First-principles data

Formula, Space group, measured, Theory, Cell volume per atom [Å3/atom]
Sr2CuZn2P3, P63/mmc, -, r2SCAN meta-GGA, 20.6
Li2Cu2CoO5, C2/m, -, GGA-PBEsol, 8.7
Lu4PbC2Sb, P63/mmc, -, r²SCAN+rVV10, 20.3
BaSn2, P-3m1, "volume 34.65 Å³/atom (293 K, diffraction)", r2SCAN meta-GGA, 35.9